Task: estimate the HSE06 result for BCu2GaS4 (space group No. 82).
Answer: calculated bandgap 3.10 eV

Task: estimate the HSE06 result for CdGa4Sb4Se (space group No. 160).
Answer: calculated bandgap 0.69 eV

Task: estimate the HSE06 result for Cu3AsS4 (space group Pmn21).
Answer: calculated bandgap 0.94 eV
Experimentally, Cu3AsS4 (Pmn21) has a band gap of 1.36 eV.

Q: What does HSE06 give for alpha-AlBO4Pb?
A: The calculated bandgap is 4.18 eV.

Task: estimate the r2SCAN result for HfNb2C3 (space group P-3m1).
Answer: calculated bandgap 0.00 eV

Q: What does HSEsol give for GeSb16Si7Zn8 (space group No. 82)?
A: The calculated bandgap is 0.94 eV.

Q: What does HSE06 give for CuCdAlTe3 (copper cadmium aluminum telluride) (space group No. 8)?
A: The calculated bandgap is 1.47 eV.

Task: estimate the vdW-DF3-opt2 result for Ca4S3 (space group R-3m).
Answer: calculated bandgap 0.00 eV

Q: What does HSE06 give for AlLi5O8Si2 (space group No. 4)?
A: The calculated bandgap is 6.57 eV.

Task: estimate the HSE06 result for tetradymite-type Sb2SeTe2.
Answer: calculated bandgap 0.21 eV
Experimentally, it has a band gap of 0.34 eV (296 K, optical transmission).

Q: What does HSE06 give for olivine-type GdGeNaO4?
A: The calculated bandgap is 5.45 eV.

Q: What does r2SCAN0 give for Ca23CdZr4O32 (calcium cadmium zirconium oxide) (space group No. 65)?
A: The calculated bandgap is 6.67 eV.